{"formula": "TaNbMo2As4", "sg": "Pm, #6", "case": "1/1 SL", "xc": "GGA-PBE", "theoretical density [g/cm3]": 9.209, "average distance from each atom to its closest neighbor [Å]": 2.555, "unit-cell edge length a [Å]": 6.118, "b [Å]": 3.455, "lattice parameter c [Å]": 6.529, "conventional unit cell angle β [degrees]": 90.67}
{"formula": "Mg2PI", "sg": "R3m", "xc": "GGA-PBEsol", "theoretical density [g/cm3]": 2.890, "average distance from each atom to its closest neighbor [Å]": 2.544, "unit-cell edge length a [Å]": 4.304, "lattice parameter c [Å]": 22.19, "average Mg nearest-neighbor distance [Å]": 2.438}
{"formula": "Ta2SnPbS4", "sg": "P-6m2, #187", "case": "2/2 SL", "xc": "GGA-PBEsol", "theoretical density [g/cm3]": 8.143, "average distance from each atom to its closest neighbor [Å]": 2.555, "unit-cell edge length a [Å]": 3.305, "lattice parameter c [Å]": 35.19, "average distance between Sn and its 2 nearest neighbours [Å]": 2.789, "average distance between Pb and its 2 nearest neighbours [Å]": 2.901}
{"formula": "KLiTaNbO6", "sg": "R3, #146", "case": "1/1 SL", "xc": "GGA-PBEsol", "theoretical density [g/cm3]": 5.556, "average distance from each atom to its closest neighbor [Å]": 1.993, "unit-cell edge length a [Å]": 5.558, "lattice parameter c [Å]": 13.94, "average distance between Nb and its 3 nearest neighbours [Å]": 1.886, "average distance between Ta and its 3 nearest neighbours [Å]": 1.911}
{"formula": "rutile GeO2", "sg": "P42/mnm", "measured": "density 6.2777 g/cm³ (rutile, 298 K, X-ray density), a = 4.396 Å (298 K, X-ray powder diffraction)", "xc": "GGA-PBEsol", "theoretical density [g/cm3]": 6.144, "average distance from each atom to its closest neighbor [Å]": 1.885, "unit-cell edge length a [Å]": 4.426, "lattice parameter c [Å]": 2.887, "average distance between Ge and its 6 nearest neighbours [Å]": 1.896}
{"formula": "Al2Ga2P3N", "sg": "Cm, #8", "case": "2/2 SL", "xc": "LDA", "theoretical density [g/cm3]": 3.499, "average distance from each atom to its closest neighbor [Å]": 2.101, "unit-cell edge length a [Å]": 10.35, "b [Å]": 7.315, "lattice parameter c [Å]": 7.539, "conventional unit cell angle β [degrees]": 91.97}
{"formula": "CuAuAgIn", "sg": "P4/mmm, #123", "case": "1/1 SL", "xc": "GGA-PBEsol", "theoretical density [g/cm3]": 12.16, "average distance from each atom to its closest neighbor [Å]": 2.749, "unit-cell edge length a [Å]": 4.207, "lattice parameter c [Å]": 7.457, "average distance between Au and its 12 nearest neighbours [Å]": 2.937, "average distance between Cu and its 12 nearest neighbours [Å]": 2.797}
{"formula": "AlGaCO", "sg": "P3m1, #156", "case": "3/3 SL", "xc": "GGA-PBEsol", "theoretical density [g/cm3]": 4.366, "average distance from each atom to its closest neighbor [Å]": 1.937, "unit-cell edge length a [Å]": 3.257, "lattice parameter c [Å]": 15.49, "average distance between Ga and its 4 nearest neighbours [Å]": 1.998, "average distance between Al and its 4 nearest neighbours [Å]": 1.962}